monoclinic BaFe2Sb4O14 (space group C2/c, no. 15) | MACE-MPA-0 (machine-learned potential) | bulk modulus 50 GPa
orthorhombic Ba3Sr3Zn2CdGe3 (space group Imm2, no. 44) | PET-OMAD-S (machine-learned potential) | bulk modulus 31 GPa
tetragonal Na2MgH4 (space group I4/mmm, no. 139) | MACE-MPA-0 (machine-learned potential) | bulk modulus 39 GPa
tetragonal FeRh4ZnPb2 (space group P4/mmm, no. 123) | rVV10 | bulk modulus 143 GPa
C11b NbSi2 | PET-OMat-S (machine-learned potential) | bulk modulus 158 GPa [measured: NbSi2 (P6222): bulk modulus 191.5 GPa (single crystal, resonant ultrasound spectroscopy)]
orthorhombic Ag2MgGeS2Se2 (space group Fmm2, no. 42) | SevenNet-0 (machine-learned potential) | bulk modulus 46 GPa
trigonal CV2 (space group P-3m1, no. 164) | SevenNet-0 (machine-learned potential) | bulk modulus 212 GPa
tetragonal UOS (space group P4/nmm, no. 129) | DFT-r2SCAN (remark: doubtful) | bulk modulus 143 GPa
triclinic AlSe2 (space group P1, no. 1), lattice fixed to that of GaSe2 | DFT-r2SCAN | bulk modulus 22 GPa
rhombohedral HfW2Si2C5 (space group R3m, no. 160) | PET-OMAD-S (machine-learned potential) | bulk modulus 208 GPa
monoclinic C7H5P (space group Pc, no. 7), lattice fixed to that of C7H5As | HSE06+D3 | bulk modulus 5 GPa
SrScS2 (space group R-3m) | DFT-HSE06 | bulk modulus 77 GPa